At the PBE level, CaGeMoO6 (P312, No. 149) (remark: without LO-TO splitting) shows a highest zone-center phonon frequency of 732 cm⁻¹.

According to MACE-MPA-0 (machine-learned potential), Zn2SeTe (P-4m2) (remark: without LO-TO splitting) has a highest zone-center phonon frequency of 179 cm⁻¹.

According to PBEsol, CuPt-ordered In0.5Ga0.5As (+1.5% biaxial strain in the (0001) plane) (remark: without LO-TO splitting) has a highest zone-center phonon frequency of 241 cm⁻¹.

At the PBE level, a 2D slab of GaSe (gallium monoselenide) (+0.8% biaxial strain in its plane) (remark: without LO-TO splitting) shows a highest zone-center phonon frequency of 291 cm⁻¹.

At the PBE+D3(BJ) level, ordered GaTe0.5Se0.5 (R3m, No. 160) (remark: without LO-TO splitting) shows a highest zone-center phonon frequency of 287 cm⁻¹.

At the RPBE level, Sn2STe (P4/mmm) (at 1 GPa) (remark: without LO-TO splitting) shows a highest zone-center phonon frequency of 98 cm⁻¹.

At the PET-OMat-S (machine-learned potential) level, ordered PdGe0.5Si0.5 (P2_1, No. 4) (remark: without LO-TO splitting) shows a highest zone-center phonon frequency of 305 cm⁻¹.

At the PBEsol level, half-Heusler YNiBi (F-43m, No. 216) (+3% biaxial strain in the (001) plane, other dimensions held) (remark: without LO-TO splitting) shows a highest zone-center phonon frequency of 172 cm⁻¹.

At the PET-OMat-S (machine-learned potential) level, W3AlC2 (P6_3/mmc, No. 194) (remark: without LO-TO splitting) shows a highest zone-center phonon frequency of 643 cm⁻¹.

According to PET-OMat-S (machine-learned potential), Fe8Co5Pd3 (Cmm2) (remark: without LO-TO splitting) has a highest zone-center phonon frequency of 282 cm⁻¹.

At the revTPSS level, Na2HCl (R-3m, No. 166) (remark: doubtful; without LO-TO splitting) shows a highest zone-center phonon frequency of 390 cm⁻¹.

According to PET-OMAD-S (machine-learned potential), Ti4HfCN4 (R3m) (remark: without LO-TO splitting) has a highest zone-center phonon frequency of 670 cm⁻¹.

According to PET-OMAD-S (machine-learned potential), TaCu (Pm-3m, No. 221) (remark: without LO-TO splitting) has a highest zone-center phonon frequency of 165 cm⁻¹.

At the PBE level, HgZnSSe (R3m, No. 160) (+3% biaxial strain in the (0001) plane) (remark: without LO-TO splitting) shows a highest zone-center phonon frequency of 247 cm⁻¹.

At the PET-OMat-S (machine-learned potential) level, Fe2CoNiB4 (Pm) (remark: without LO-TO splitting) shows a highest zone-center phonon frequency of 751 cm⁻¹.

At the MACE-MPA-0 (machine-learned potential) level, CsNC (Amm2, No. 38) (on the lattice of CsNO) (remark: doubtful: it relaxed to a cell whose proportions differ from the given one's by over 8%; without LO-TO splitting) shows a highest zone-center phonon frequency of 2130 cm⁻¹.

At the PET-OMat-S+D3(BJ) (machine-learned potential) level, In3P2As (Pmm2, No. 25) (remark: without LO-TO splitting) shows a highest zone-center phonon frequency of 328 cm⁻¹.

At the LDA level, a sheet of SnSe (+1.5% biaxial strain in its plane) (remark: without LO-TO splitting) shows a highest zone-center phonon frequency of 203 cm⁻¹.

At the PET-OMAD-S (machine-learned potential) level, NaLaAl2As2 (Pm) (remark: without LO-TO splitting) shows a highest zone-center phonon frequency of 297 cm⁻¹.

At the MACE-MPA-0 (machine-learned potential) level, KCaBr2I (Pmma, No. 51) (remark: without LO-TO splitting) shows a highest zone-center phonon frequency of 191 cm⁻¹.

At the PET-MAD-S 1.6+D3(BJ) (machine-learned potential) level, Sc2GaB3N6 (Cm, No. 8) (remark: without LO-TO splitting) shows a highest zone-center phonon frequency of 1232 cm⁻¹.

At the r²SCAN level, ordered Si0.5Ge0.5 (P-6m2, No. 187) (+0.8% biaxial strain in the (0001) plane) (remark: without LO-TO splitting) shows a highest zone-center phonon frequency of 468 cm⁻¹. As measured, Si0.5Ge0.5 (diamond-type random alloy, Fd-3m) has a highest zone-centre phonon of 490 cm⁻¹ (film, 300 K, Raman scattering).

According to PBEsol, LaSc2LuO6 (R3) (remark: without LO-TO splitting) has a highest zone-center phonon frequency of 655 cm⁻¹.

According to PET-OMat-S (machine-learned potential), MgAl2CGe (P3m1, No. 156) (remark: without LO-TO splitting) has a highest zone-center phonon frequency of 495 cm⁻¹.